Calculated properties

Q: What does LDA give for Sn₂ScTaO₆ (space group P4/mmm)?
A: The ρ is 7.223 g/cm3, the mean nearest-neighbor separation is 2.114 Å, the a is 3.993 Å, the c-axis length is 8.063 Å and the mean Sn-site bond distance (CN = 12) is 2.844 Å.

Task: estimate the PBEsol result for ordered Sn₀.₅Ge₀.₅ (space group I4̄m2).
Answer: V/N 22.5 Å³/atom

Task: estimate the Stillinger-Weber (force field) result for Cd4HgS5 (space group Imm2) (+3% biaxial strain in the (001) plane, other dimensions held) (remark: without LO-TO splitting).
Answer: highest-frequency Γ mode without LO–TO splitting 363 cm-1

Task: estimate the PBEsol+D3(BJ) result for GaBP₂ (space group R3m) (+1.6% equibiaxial strain in (0001)).
Answer: average electron effective mass 0.32 mₑ

Task: estimate the LDA result for ordered SnSe₁.₂₅Te₀.₇₅ (space group Pm).
Answer: DOS within ~0.4 eV of E_F 0.347 states/eV per atom

Q: What does optB88-vdW give for ZnSiN₂ (space group R3m) (under biaxial strain of -3% in the (0001) plane, other dimensions fixed)?
A: The E(ε) − E(0) is 26.53 meV atom⁻¹ and the half-trace of the in-plane stress tensor (compression negative) is -14.10 GPa.

Task: estimate the WC result for CrFe₂Si (space group Fm3̄m).
Answer: DOS within ~0.2 eV of E_F 1.401 states/eV per atom, average v_F 1.050 10⁵ m/s, spin polarization near E_F 98.34 % and max. atomic spin moment m_s 1.341 Bohr magnetons

Q: What does LDA give for CuAu-ordered AlGaAs2 (space group P-4m2) (-1% uniaxial strain along [100])?
A: The c-axis length is 5.634 Å, the ρ is 4.653 g/cm3, the mean nearest-neighbor separation is 2.423 Å, the minimum first-shell coordination distance d_min of As is 2.423 Å, the longest As bond length in the first coordination shell is 2.430 Å and the ⟨ε_⊥⟩ is 0.243 %.

Q: What does r2SCAN give for GaP (space group F4̄3m) (keeping the GaAs lattice)?
A: The calculated E_gap is 1.34 eV.
Measurements on unstrained GaP (zinc blende, F-43m) find a band gap of 2.26 eV (indirect).

Task: estimate the rev-vdW-DF2 result for PbZnTe2 (space group P-6m2).
Answer: E_form -0.16 eV per atom

Task: estimate the AM05 result for InVO₂S₂ (space group Cmmm) (remark: doubtful: it includes the strain energy of another functional's geometry).
Answer: E_form -1.10 eV per atom

Task: estimate the rev-vdW-DF2 result for W₂Sn₂S₇Se (space group Cm).
Answer: E_form -0.42 eV per atom

Q: What does WC give for TlBiSe2 (space group R-3m) (at 6 GPa) (remark: doubtful: so small a gap may close between the k-points)?
A: The calculated E_gap is 0.08 eV.

Task: estimate the PBEsol result for TiO₂ (space group P3₂21) (under biaxial strain of +1.5% in the (0001) plane, other dimensions fixed).
Answer: E(ε) − E(0) 3.839 meV atom⁻¹ and half-trace of the in-plane stress tensor (compression negative) 2.370 GPa

Task: estimate the r2SCAN result for Ti₂CN (space group Pmm2) (under biaxial strain of +2.4% in the (100) plane, other dimensions fixed).
Answer: DOS within ~0.2 eV of E_F 0.651 states/eV per atom, average v_F 2.367 10⁵ m/s, E(ε) − E(0) 20.21 meV atom⁻¹ and half-trace of the in-plane stress tensor (compression negative) 12.63 GPa

Q: What does PBEsol give for ordered PdSe₀.₇₅S₁.₂₅ (space group R3)?
A: The V/N is 17.8 Å³/atom.

Task: estimate the r2SCAN result for HfTiV2O8 (space group C222).
Answer: magnetization M 0.17 Bohr magnetons per atom

Task: estimate the PBE result for Ni₂InBi (space group Pmn2₁) (under biaxial strain of +4.5% in the (010) plane, other dimensions fixed).
Answer: DOS within ~0.2 eV of E_F 0.729 states/eV per atom, E(ε) − E(0) 39.69 meV atom⁻¹ and half-trace of the in-plane stress tensor (compression negative) 7.108 GPa

Task: estimate the r2SCAN+D3(BJ) result for ZnAl2GeO6 (space group P-6m2) (at 1.5 GPa).
Answer: DOS within ~0.2 eV of E_F 0.072 states/eV per atom

Task: estimate the PBEsol result for GaBNSb (space group P3m1).
Answer: E_form 0.06 eV per atom

Q: What does r2SCAN give for a 2D sheet of ZrTiS₂Se₂?
A: The CBM depth below vacuum is 5.52 eV.

Q: What does GFN1-xTB (tight binding) give for rock-salt TiN (space group Fm3̄m) (at 3 GPa)?
A: The V/N is 9.1 Å³/atom.
Measurements on TiN (Fm-3m) at ambient pressure find a volume of 9.49 Å³/atom (diffraction).

Q: What does r2SCAN+rVV10 give for a sheet of InGaSe2 (remark: doubtful)?
A: The VBM depth below vacuum is 6.36 eV.

Task: estimate the HSE06 result for Ga₂BAs₃ (space group P3m1).
Answer: calculated smallest valence-to-conduction band gap at the same k-point 0.469 eV